[revTPSS] AlAgSe2 [P3m1], under uniaxial strain of +0.75% in the [1-100] direction: mean atomic volume = 21.3 A^3/atom [experimental value: unstrained AlAgSe2 (I-42d): volume = 23.83 Å³/atom (diffraction)]
[Stillinger-Weber (force field)] Cd2HgSe3 [Cmc21]: mean atomic volume = 27.8 A^3/atom
[r2SCAN-L] Cu3YB2 [P6/mmm]: mean atomic volume = 12.0 A^3/atom
[PET-OMat-S (machine-learned potential)] ZnO [F-43m]: mean atomic volume = 12.4 A^3/atom [experimental value: ZnO (P63mc): volume = 11.90 Å³/atom (298 K, diffraction)]
[LDA] Ga2AgZr [P4/mmm], +1.5% equibiaxial strain in (001): mean atomic volume = 16.9 A^3/atom
[PET-MAD-S 1.6+D3(BJ) (machine-learned potential)] MgRaPH [P3m1], -0.5% equibiaxial strain in (0001): mean atomic volume = 23.0 A^3/atom
[HSE06] GeC [Imm2]: mean atomic volume = 12.1 A^3/atom
[MACE-MPA-0 (machine-learned potential)] Al5Rh3Cu2 [P4/mmm]: mean atomic volume = 13.3 A^3/atom
[PBEsol] PbHf3 [Pm-3m]: mean atomic volume = 21.5 A^3/atom
[rVV10] Bi3S3O2 [I4/mmm], under uniaxial strain of -3% in the [100] direction: mean atomic volume = 21.4 A^3/atom [experimental value: unstrained Bi3S3O2 (I4/mmm): volume = 20.31 Å³/atom (diffraction)]
[PBEsol] AuCaAs [Amm2]: mean atomic volume = 22.2 A^3/atom
[r2SCAN] Zn2Hf [P-3m1]: mean atomic volume = 16.4 A^3/atom [experimental value: Zn2Hf (Fd-3m): volume = 16.34 Å³/atom (diffraction)]
[rVV10] SnNaCl3 [Cmc21]: mean atomic volume = 27.8 A^3/atom
[r2SCAN] CaSr3S2O2 [P4/mmm]: mean atomic volume = 22.2 A^3/atom
[r2SCAN] orthorhombic WP: mean atomic volume = 14.5 A^3/atom [experimental value: volume = 14.39 Å³/atom (diffraction)]
[PBEsol] GaCd2CuS4 [I-4] (remark: doubtful: two programs disagree under PBEsol): mean atomic volume = 21.2 A^3/atom
[PET-OMat-S (machine-learned potential)] Hf2P2TeSe [Imm2]: mean atomic volume = 20.2 A^3/atom
[r2SCAN] Al3NiRhIrZr3 [P-6]: mean atomic volume = 16.8 A^3/atom
[LDA] In3CuP2Se2 [P-4m2]: mean atomic volume = 24.0 A^3/atom
[PET-MAD-S 1.6 (machine-learned potential)] CsKYInCl6 [R3]: mean atomic volume = 34.2 A^3/atom
[rMS-RPBEl] GaN, under uniaxial strain of -1.2% in the [11-20] direction: mean atomic volume = 11.5 A^3/atom [experimental value: unstrained GaN (P63mc): volume = 11.52 Å³/atom (diffraction)]
[PBEsol] ordered Si0.5Ge0.5 [P-3m1]: mean atomic volume = 21.3 A^3/atom
[HISS] Al2Rh3Fe [P4/mmm], under uniaxial strain of +3% in the [100] direction: mean atomic volume = 13.3 A^3/atom
[vdW-DF3-opt1] wurtzite ZnTe, -1.2% equibiaxial strain in (10-10): mean atomic volume = 27.8 A^3/atom [experimental value: unstrained ZnTe (P63mc): volume = 27.59 Å³/atom (diffraction)]